First-principles data

When BaZrN2 (P4/nmm) is measured, the band gap is 1.97 eV (polycrystal, optical absorption edge). When tetragonal BaZrN2 (I-42d, tetragonal) is calculated with GLLB-SC, the calculated band gap is 4.2 eV.
We ran r2SCAN on rhombohedral Ti3Mo2Si2C7 (R3m, rhombohedral) (-2.25% biaxial strain in the (0001) plane) and found that its energy relative to the unstrained structure is 13.45 meV per atom and its average in-plane stress (tensile positive) is -8.293 GPa.
When Ag4TiTe3S (Cm) is calculated with PBEsol, the polycrystalline shear modulus in the Voigt-Reuss-Hill approximation is 15.59 GPa, the VRH Young's modulus is 42.32 GPa, the ω_max(Γ) of the simulation cell is 366.3 1/cm, the Ag4TiTe4–Ag4TiS4 mixing energy (I-42m endmembers as reference) is 5.701 meV per atom, the νH is 0.357 and the polycrystalline P-wave velocity is 3.330 km/s.
When orthorhombic NiAu2CuSn2 (Immm, orthorhombic) (at 8 GPa) is calculated with HSE06, the atomic volume is 17 Å^3/atom.
When tetragonal ScPt2Cd (I-4m2, tetragonal) is calculated with r2SCAN, the ρλ figure of merit for basal-plane transport is 14.79 10⁻¹⁶ Ω m² and the ρ0λ along c is 17.49 10⁻¹⁶ Ω m².
We ran GFN1-xTB (tight binding) on Ge3Si6C (Cm) (+1.5% uniaxial strain along [001]) and found that its calculated minimum direct band gap is 0.531 eV.
When ScInAl2N4 (P-4m2) is calculated with LDA, the calculated minimum direct band gap is 2.078 eV.
When monoclinic K4HClBr2 (P2/m, monoclinic) is calculated with r2SCAN (remark: doubtful), the electron band mass is 0.82 m_0.
We ran SOGGA on monoclinic CuCdAlS3 (Cm, monoclinic) and found that its calculated band gap is 0.8 eV.
When orthorhombic Mg2ZnS2Te (Cmc2_1, orthorhombic) is calculated with LDA, the formation enthalpy is -1.1 eV atom⁻¹.
When monoclinic LiHg2TlSe3S (Cm, monoclinic) is calculated with r2SCAN, the mean interatomic distance between sulfur and its 4 nearest neighbouring atoms is 2.535 Å and the mean interatomic distance between selenium and its 4 nearest neighbouring atoms is 2.644 Å.
We ran r2SCAN on orthorhombic ScZrNi2 (Amm2, orthorhombic) and found that its formation enthalpy is -0.5 eV atom⁻¹.
We ran M06-2X on orthorhombic ordered Zn0.5Hg0.5S (Pmn2_1, orthorhombic) (-1.5% biaxial strain in the (001) plane) and found that its calculated band gap is 3.9 eV.
We ran MACE-MPA-0 (machine-learned potential) on NdNi4In (F-43m) and found that its atomic volume is 15 Å^3/atom.
When SnAs2O6F2 (P-3m1) is calculated with r2SCAN+D3(BJ), the formation enthalpy is -1.6 eV atom⁻¹.
We ran DD-r2SCANH on rhombohedral RaSrSe2 (R-3m, rhombohedral) and found that its calculated band gap is 3.7 eV.
Measurements on VPt2 (Immm) find a = 2.724 Å (X-ray powder diffraction, on the paper's own axes). We ran r2SCAN on MoPt2-type VPt2 (Immm, orthorhombic) (-1% biaxial strain in the (001) plane) and found that its unit-cell edge length a is 2.693 Å, its cell parameter along the b axis is 3.757 Å, its c lattice constant is 8.450 Å, its density is 17.14 g/cm³, its average distance from each atom to its closest neighbor is 2.675 Å and its shortest center-to-vertex distance in the Pt coordination polyhedron is 2.675 Å.
We ran r2SCAN+D3(BJ) on trigonal GaPSiTe (P3m1, trigonal) and found that its hole conductivity effective mass (directional harmonic mean) is 0.357 m_0.
When Sr4SSe3 (Pmmm) is calculated with r2SCAN+D3(BJ), the atomic volume is 30 Å^3/atom.
When orthorhombic WRh2 (Cmcm, orthorhombic) is calculated with r2SCAN, the density is 15.11 g/cm³, the average distance from each atom to its closest neighbor is 2.677 Å, the unit-cell edge length a is 8.219 Å, the cell parameter along the b axis is 4.808 Å, the c lattice constant is 4.334 Å and the average Rh-site bond length (12 nearest neighbors) is 2.719 Å.
We ran HISS on orthorhombic Sc2RuIr (Cmmm, orthorhombic) and found that its calculated band gap is 0.0 eV.
When orthorhombic ZrV3C4 (Pmm2, orthorhombic) is calculated with HSE06, the DOS within ~0.2 eV of EF is 0.338 states/eV per atom.
We ran MACE-MPA-0 (machine-learned potential) on Rb2Li2SnO4 (C2/m) and found that its formation enthalpy is -1.8 eV atom⁻¹.
We ran PET-OMat-S (machine-learned potential) on CoCu8 (I4/mmm) and found that its bulk elastic modulus is 147 GPa.
We ran AM05 on hcp Mg (-1.2% uniaxial strain along [11-20]) and found that its DOS within ~0.2 eV of EF is 0.403 states/eV per atom, its average Fermi velocity is 9.165 10⁵ m/s, its ħω_p (directional average) is 7.618 eV, its orientation-averaged ρλ product is 9.748 10⁻¹⁶ Ω m², its energy relative to the unstrained structure is 0.672 meV per atom and its stress along the uniaxial loading direction (positive for tension) is -0.623 GPa.
We ran r2SCAN on trigonal Mg2HgZn3Se6 (P3m1, trigonal) (on the lattice of Mg2HgZn3S6) and found that its average distance from each atom to its closest neighbor is 2.385 Å and its average Se-site bond length (4 nearest neighbors) is 2.415 Å.
We ran r2SCAN-L on trigonal Cu2Al3 (P-3m1, trigonal) and found that its formation enthalpy is -0.2 eV atom⁻¹.
We ran r2SCAN on Mg2Pd3Zn (P4/mmm) and found that its DOS within ~0.2 eV of EF is 0.292 states/eV per atom, its ħω_p (directional average) is 6.744 eV, its unscreened plasma energy in the basal plane is 6.189 eV, its ħω_p,c is 7.735 eV, its orientation-averaged ρλ product is 12.10 10⁻¹⁶ Ω m² and its ρλ figure of merit for basal-plane transport is 13.68 10⁻¹⁶ Ω m².
When rhombohedral CrWCl6 (R-3, rhombohedral) is calculated with HSE06 (remark: not the ground state; doubtful: it includes the strain energy of another functional's geometry), the formation enthalpy is -1.0 eV atom⁻¹.
Measurements on unstrained NbSe2 (trigonal prismatic polymorph) find a band gap of 0 eV (a metal, no gap). We ran vdW-DF-cx on 1T-NbSe2 (-0.75% uniaxial strain along [1-100]) and found that its calculated band gap is 0.0 eV.
We ran CHGNet 0.3.0 (machine-learned potential) on CoGe2 (Cmce) (+5.4% shear strain between [001] and [100]) (remark: without LO-TO splitting) and found that its highest optical phonon frequency at Γ is 176 1/cm.
When rutile-type IrO2 (+2% uniaxial strain along [110]) is calculated with r2SCAN, the ⟨ε⊥⟩ is -0.329 %.